When CoPd3Si8 (Pm-3m) is calculated with DFT (PBEsol), the volume is 14.9 Å³/atom.
When ZrSnSe3 (Pnma) is calculated with HSE06+D3, the calculated least direct gap is 0.98 eV, the calculated band gap with spin-orbit coupling is 0.95 eV, the density is 5.88 g/cm³ and the energy above competing phases is 10 meV/atom. When ZrSnSe3 (Pnma) is measured, the band gap is 1.07 eV (orthorhombic needle-like phase, powder, diffuse reflectance) and the band gap is 1.0 eV (orthorhombic needle-like phase, single crystal, 300 K, spectroscopic ellipsometry).
We ran the study of adsorption in HSE06 (starting from r²SCAN's structures) on the (10-10) surface of Cu3Sn (P63/mmc) and found that its adsorption energy of S by HSE06 is -0.767 eV.
We ran r2SCAN meta-GGA on Zr10Al6N2Cl (C2/m) (nonmagnetic calculation) and found that its formation energy is -0.77 eV/atom.